Simulation summary

compound  space group  case  functional  remark  result  experiment
α-NaO₃V  -  -  PBEsol  -  crystallographic density Dx 2.87 g cm⁻³; energy above the convex hull of competing phases -36 meV per atom  density = 2.91 g/cm³ (α, monoclinic, single crystal, directly measured)
Mn2GeO6  Pbcn  -  r2SCAN  -  average volume per atom 9.1 Å³/atom  -
Cd2Ti4N3  P63mc  -  r2SCAN  -  net magnetization 0.00 Bohr magnetons per atom  -
MgO  No. 194  -  r2SCAN  -  average volume per atom 9.3 Å³/atom  MgO (Fm-3m): volume = 9.34 Å³/atom (296 K, diffraction)
YAuO2  R-3m  -  r²SCAN, without spin-orbit coupling, over all directions  -  conduction-band effective mass 0.44 m_0  -
Ba₃O₁₀RuSn₂Sr  No. 129  -  r2SCAN  the magnetic order is undecided  net magnetization 0.12 Bohr magnetons per atom  -
Cl₅Pu  No. 15  -  r²SCAN+rVV10  the magnetic order is undecided  max. atomic moment 3.24 Bohr magnetons; spontaneous magnetization 0.21 T; energy of the lowest non-ferromagnetic order relative to the ferromagnetic state 0.0 meV per magnetic atom  -
V4Mo3Tc  Pmmm  (112) surface  r2SCAN  -  workfunction 4.23 eV  -
N₄ThZr₂  No. 62  -  r2SCAN  -  crystallographic density Dx 8.29 g cm⁻³; energy above the convex hull of competing phases 29 meV per atom; cohesive energy 7.03 eV/atom  -
Ba5Sc2NbO9Br2  P4mm  -  r²SCAN+rVV10  -  E_f -3.23 eV/atom  -
Ba2MnO3  C2/c  (010) surface  PET-MAD, on structures that it relaxed and DFT didn't  on (010), with the saddle 0.83 eV below the gas  dissociative adsorption barrier of gas-phase H₂O (MLIP, on MLIP-relaxed structures) 0.00 eV  -
Al₂Si₂Y(0001) surface  No. 164  -  r2SCAN  -  surface energy σ 0.88 J/m^2  -
Pt₁₂Th  No. 139  -  r2SCAN  -  net magnetization 0.00 Bohr magnetons per atom  -
ordered MgTe₀.₂Se₀.₆S₀.₂  No. 160  -  r²SCAN+rVV10  -  net magnetization 0.00 Bohr magnetons per atom  -
AsNO  No. 31  -  G0W0 from r²SCAN (with r²SCAN's spin-orbit coupling added)  -  calculated min. direct gap (G0W0, incl. SOC) 2.14 eV; calculated difference between the direct and fundamental band gaps (G0W0+SOC) 0.00 eV  -
Mo₂NbO₆  No. 136  -  r²SCAN+rVV10  -  crystallographic density Dx 6.15 g cm⁻³; energy above the convex hull of competing phases 56 meV per atom; cohesive energy 6.33 eV/atom; total density of states (TDOS) at EF 0.08 per eV per atom  -
NiO₈Re₂(0001) surface  No. 164  -  r²SCAN+rVV10  -  E_vac − E_VBM (semilocal DFT) 8.22 eV; depth of the conduction band minimum below the vacuum level in semilocal DFT 5.29 eV  -
Ac₂CaTe₆Zr  No. 14  -  rev-vdW-DF2  -  net magnetization 0.00 Bohr magnetons per atom  -
Ga₂MgMn(001) surface  No. 123  -  r2SCAN  -  surface energy σ 0.99 J/m^2  -
CaHgO₂  No. 166  -  G0W0 from r²SCAN (with r²SCAN's spin-orbit coupling added)  -  calculated min. direct gap (G0W0, incl. SOC) 4.79 eV; calculated difference between the direct and fundamental band gaps (G0W0+SOC) 0.48 eV  -
As₂Cs₂LaPd₅  No. 63  -  r2SCAN  -  E_f -0.70 eV/atom  -
Cs2Zn3Se4  Ibam  -  r²SCAN+rVV10  -  shear modulus 18 GPa; elastic modulus 44 GPa  -
HgV2O6  P-1  -  r²SCAN+rVV10  -  calculated minimum direct band gap 2.63 eV  -
CuInS₂(010) surface  No. 8  -  r2SCAN  on (010), next to In and S  dissociative adsorption barrier of gas-phase H₂ (r2SCAN) 0.44 eV; r2SCAN activation energy for dissociation of adsorbed H₂ 0.51 eV; r2SCAN transition-state energy for H₂ dissociation 0.44 eV; final-state energy for H₂ dissociation onto adjacent sites (r2SCAN) -0.07 eV  -